DFT results

MgSe3SiTeTl2 (space group Cm) was studied in AM05, where its atomic volume equals 28 A^3/atom.
Within HSE06, Al4InLiS4Se4 (space group P-42m) is found to have an atomic volume of 24 A^3/atom.
Within HSE06, BiBr6CdCs (space group P312) is found to have an atomic volume of 43 A^3/atom.
indium bismuthide (space group P4/nmm) was studied in LDA, where its atomic volume equals 29 A^3/atom. As measured, it has a volume of 29.88 Å³/atom (diffraction).
Bi2O2Sr2Te3 (space group C2/m) was studied in r²SCAN+D4, where its atomic volume equals 28 A^3/atom.
Within PET-OMat-S (machine-learned potential), BiGaPt2Zr2 (space group I-42d) is found to have an atomic volume of 22 A^3/atom.
Ni2CuIn2 (space group P3m1) was studied in r²SCAN+rVV10, where its atomic volume equals 16 A^3/atom.
Within PET-MAD-S 1.6 (machine-learned potential), Bi2Sc2SeTe (space group P4mm) is found to have an atomic volume of 26 A^3/atom.
NiRh3 (space group Fmmm) was studied in HSE06 (remark: doubtful), where its atomic volume equals 13 A^3/atom.
Ta3Cu2AuZn6 (space group Cmmm) was studied in BEEF-vdW, where its atomic volume equals 15 A^3/atom.
AgAlCu2In3 (space group Amm2) was studied in PBEsol, where its atomic volume equals 18 A^3/atom.
Within BEEF-vdW, P2Rh2SSe (space group P21) is found to have an atomic volume of 16 A^3/atom.
Within N12, IrSi2Ti2 (space group P4/mbm) is found to have an atomic volume of 14 A^3/atom.
Within HSE06, Al2AsSb (space group P3m1) is found to have an atomic volume of 26 A^3/atom.
AlFe9Ga2 (space group P-3m1) was studied in PBEsol, where its atomic volume equals 12 A^3/atom.
AlMnPtRh (space group F-43m) was studied in PET-OMat-S (machine-learned potential), where its atomic volume equals 14 A^3/atom.
B-tantala (space group C2/c) was studied in MACE-MPA-0+D3(BJ) (machine-learned potential), where its atomic volume equals 12 A^3/atom. In the lab, Ta2O5 (Pmmm) shows a volume of 12.73 Å³/atom (diffraction).
RhAg8 (space group I4/mmm) was studied in r²SCAN, where its atomic volume equals 17 A^3/atom.
Within r²SCAN, CsCuF3 (space group P4/mbm) is found to have an atomic volume of 16 A^3/atom.
aluminum antimonide (space group Cm) was studied in PBEsol, where its atomic volume equals 24 A^3/atom. When AlSb (F-43m) is measured, the volume is 28.86 Å³/atom (diffraction).
Within r²SCAN, AsSc2Te (space group C2/m) is found to have an atomic volume of 23 A^3/atom.
Within PBEsol, lanthanum diselenide (space group Immm) is found to have an atomic volume of 28 A^3/atom.
Co2Ni4Pt3 (space group C2/m) was studied in EAM (force field), where its atomic volume equals 12 A^3/atom.
Fe3Hf4V3W2 (space group R-3m) was studied in r²SCAN, where its atomic volume equals 16 A^3/atom.
NbSi2Ti2 (space group P4/mbm) was studied in PBEsol, where its atomic volume equals 15 A^3/atom.
Ga2Al10AsP7Sb4 (space group Cm) was studied in PET-MAD-S 1.6 (machine-learned potential), where its atomic volume equals 23 A^3/atom.
Within PBEsol, Al3Zn4 (space group P63/m) is found to have an atomic volume of 15 A^3/atom.
Within HISS, AlSnV6 (space group Pm-3) is found to have an atomic volume of 14 A^3/atom.
Ir5Nb3 (space group Amm2) was studied in MS1, where its atomic volume equals 15 A^3/atom.
Ti2MoCo3Si3 (space group Amm2) was studied in r²SCAN, where its atomic volume equals 13 A^3/atom.
Within PBEsol, CdInSc2 (space group C2/m) is found to have an atomic volume of 21 A^3/atom.
CaLa3Pt2Si2 (space group Pm) was studied in PBEsol, where its atomic volume equals 25 A^3/atom.